Simulation summary

With DFT-HSE06, we obtain for CsKSiH6 (F-43m, cubic) a calculated minimum direct band gap of 3.589 eV and a direction-averaged hole mass mh (harmonic mean) of 1.588 m₀.
Calculations on the NaLiO2(11-20) surface (P6_3/mmc, hexagonal) (8.2 Å thick layer) with DFT-PBEsol yield a calculated minimum direct band gap of 1.560 eV.
With GW (G0W0@PBE), we obtain for InAl4As2Sb3 (Cm) a calculated minimum direct band gap of 1.464 eV.
Calculations on the Gd2S3-type yttrium sesquioxide(001) surface (Pnma, orthorhombic) (6.4 Å thick layer) with DFT-HSE06 yield a calculated minimum direct band gap of 5.013 eV. Experiment gives bulk Y2O3 (cubic, Ia-3) a band gap of 5.6 eV.
Calculations on the MgCuP(11-20) surface (P6_3mc, hexagonal) (7.9 Å thick layer) with HSE12s yield a calculated minimum direct band gap of 1.731 eV.
Calculations on the Li4UO5(110) surface (I4/m, tetragonal) (9.5 Å thick layer) with sX-LDA yield a calculated minimum direct band gap of 3.833 eV.
With HSEsol, we obtain for the InAl4PSb4(100) surface (I-4, tetragonal) (19.2 Å thick layer) a calculated minimum direct band gap of 1.146 eV.
With AM05, we obtain for GaTaO4 (Pna21) a calculated minimum direct band gap of 3.178 eV.
Calculations on the (010) surface of La4AuBr5 (C2/m) (4.1 Å film) with DFT-HSE06 (remark: doubtful: the gap is so narrow that the bands may be crossed or inverted) yield a calculated minimum direct band gap of 0.225 eV.
Calculations on the Pb3CdSeTe3(010) surface (Amm2, orthorhombic) (17.6 Å thick layer) with DFT-HSE06 yield a calculated minimum direct band gap of 1.216 eV.
Calculations on the AuAlS2(11-20) surface (R-3m, rhombohedral) (12.3 Å thick layer) with optB88-vdW yield a calculated minimum direct band gap of 2.005 eV.
Calculations on a nanosheet of In3GaSe3S (Pmc2_1, orthorhombic) (2 monolayers) with r2SCAN-L yield a calculated minimum direct band gap of 1.496 eV.
Calculations on the MgZn4Se5(100) surface (I-4, tetragonal) (18.0 Å thick layer) with HSEsol yield a calculated minimum direct band gap of 1.952 eV.
With sX-LDA, we obtain for the SrAl2Ge2O8(10-11) surface (P-3, trigonal) (11.9 Å thick layer) a calculated minimum direct band gap of 3.360 eV.
With DFT-HSE06, we obtain for the (0001) surface of Na3ScBr6 (P-31c) (12.9 Å film) a calculated minimum direct band gap of 4.994 eV.
With HSEsol+SOC, we obtain for the TaNO(110) surface (I4_1md, tetragonal) (9.7 Å thick layer) a calculated minimum direct band gap of 3.128 eV. As measured, bulk TaNO (C2/m) has a smallest direct gap of 2.59 eV (powder, optical).
Calculations on the hafnium germanate(100) surface (P-42_1m, tetragonal) (4.6 Å thick layer) with DFT-PBEsol yield a calculated minimum direct band gap of 2.786 eV.
Calculations on AgTeI (C2/m) with DFT-HSE06 yield a calculated minimum direct band gap of 1.249 eV.
Calculations on CuNbO3 (P-1, triclinic) with HISS yield a calculated minimum direct band gap of 3.093 eV and a direction-averaged hole mass mh (harmonic mean) of 1.683 m₀. Experiment gives CuNbO3 (C2/m) a smallest direct gap of 2.09 eV (powder, diffuse reflectance).
With DFT-HSE06, we obtain for Cs2CaF4 (I4/mmm, tetragonal) a calculated minimum direct band gap of 8.232 eV.
Calculations on MgHg2Se3 (Imm2) with DFT-r2SCAN yield a calculated minimum direct band gap of 0.494 eV.
With DFT-HSE06, we obtain for the Sr6SeTe5(010) surface (C2/m, monoclinic) (13.9 Å thick layer) a calculated minimum direct band gap of 2.385 eV.
Calculations on the In4GaP4Sb(100) surface (Imm2, orthorhombic) (8.4 Å thick layer) with HSE12s+SOC yield a calculated minimum direct band gap of 1.195 eV.
Calculations on ReSeTe (F-43m, cubic) with HISS+SOC yield a calculated minimum direct band gap of 0.951 eV.